DFT results

Crystal	Space group	System	Theory	Remark	Result	measured
PbCl2	-	sheet, -0.5% uniaxial strain along a shortest lattice vector	PBE	-	calculated bandgap energy 3.01 eV	-
ordered ZnS₀.₅Te₀.₅	#156	-	PBEsol	-	single-crystal elastic constant C33 122.4 GPa; single-crystal elastic constant C44 21.64 GPa; Poisson's ratio (Voigt–Reuss–Hill average) 0.305; polycrystalline longitudinal sound velocity 4.318 km s⁻¹; polycrystalline transverse sound velocity 2.287 km s⁻¹; θD from elastic constants 265.8 K	-
Sb8Se6Te5S	-	sheet, +2% biaxial strain in its plane	HSE06@PBE	doubtful	ionisation energy 4.81 eV	-
InAl2P3	P3m1	-	PBE	-	lowest zone-centre optic mode frequency (negative when imaginary) 64.95 cm⁻¹; direction-averaged optical dielectric constant 8.931; directionally averaged long-wavelength refractive index 2.989	-
Ru₂Ta₄N₃	#12	-	MACE-MPA-0 (machine-learned potential)	-	GH 90.25 GPa; Hill Young's modulus EH 240.1 GPa; Poisson's ratio (Voigt–Reuss–Hill average) 0.330; polycrystalline longitudinal sound velocity 5.028 km s⁻¹; polycrystalline transverse sound velocity 2.533 km s⁻¹; θD from elastic constants 362.5 K	-
rock-salt thallium(I) iodide	-	-	LDA	-	bulk modulus B 22 GPa	TlI (Cmcm): bulk modulus 17.1 GPa
Mn₂Rh₂SbPb₃	#6	-	MACE-MPA-0 (machine-learned potential)	-	GH 21.98 GPa; Hill Young's modulus EH 59.35 GPa; maximum zone-centre vibrational frequency of the computational cell 210.1 cm⁻¹	-
BaPbHf2S6	P4/mmm	on the lattice of BaPbTi2S6	PBEsol	-	average nearest-neighbor distance 2.555 Å; Hf-site bond length averaged over the 6 nearest neighbours 2.367 Å	-
L10 NiFe	P4/mmm	+1% biaxial strain in the (001) plane, other dimensions held	PBE	without LO-TO splitting	highest-frequency Γ mode without LO–TO splitting 276 cm⁻¹	-
Ni₃Pd	#65	under uniaxial strain of +1% in the [001] direction	PBEsol	-	electronic density of states near the Fermi level (within about 0.2 eV) 1.717 states/eV per atom; near-EF spin polarization -80.56 %; maximum site-projected spin moment 0.797 μB	-
hexagonal-diamond germanium	-	uniaxial strain ∥ [112̄0]: -2.25%, transverse dimensions constant	Tersoff (force field)	-	strain energy per atom 5.807 meV per atom; uniaxial stress (tension positive) -3.669 GPa	-
yttrium tantalate	#65	-	HSE06	-	calculated direct band gap 4.294 eV	YTaO4 (C2/c): band gap 5.0 eV (transmittance)
Fe₂LiK₃F₉	#123	-	PBE+U	-	lattice parameter a 4.068 Å; length of lattice vector c 13.20 Å	-
NiAs-type molybdenum mononitride	#194	under uniaxial strain of -2% in the [11̄00] direction	RPBE	-	calculated bandgap energy 0.00 eV	unstrained MoN (P63mc): band gap 0 eV (a metal, no gap)
ordered Al₀.₅In₀.₅GaZnO₄	#6	uniaxial strain ∥ [100]: -1.5%, transverse dimensions constant	PBEsol	-	strain energy per atom 2.477 meV per atom; uniaxial stress (tension positive) -4.420 GPa	-
BiSbSeTe₂	#160	(0001) in-plane biaxial strain of +1.5%	PET-OMAD-S+D3(BJ) (machine-learned potential)	without LO-TO splitting	highest-frequency Γ mode without LO–TO splitting 165 cm⁻¹	-